crystal & symmetry & theory & remark & average volume per atom [A^3/atom] & observed \\
\hline
RuNiSi4 & P4/mmm & PET-OMat-S (machine-learned potential) & - & 14 & - \\
SnGeSeTe & R3m & GGA-PBE & - & 28 & - \\
La3Sn & Pm-3m & PET-OMat-S (machine-learned potential) & - & 32 & volume 33.65 Å³/atom (diffraction) \\
Cu3Co & Pm-3m & MACE-MPA-0 (machine-learned potential) & - & 12 & - \\
rokühnite (H4FeO2Cl2) & - & r²SCAN & doubtful: it relaxed to a cell whose proportions differ from the given one's by over 8% & 12 & volume 12.06 Å³/atom (diffraction) \\
InGa5As2P4 & P1 & PET-OMAD-S (machine-learned potential) & - & 22 & - \\
alpha-NaS & P-62m & GGA-PBEsol & - & 22 & NaS (R-3m): volume 26.23 Å³/atom (diffraction) \\
Sr4Ba & R-3m & PET-MAD-S 1.6 (machine-learned potential) & - & 58 & - \\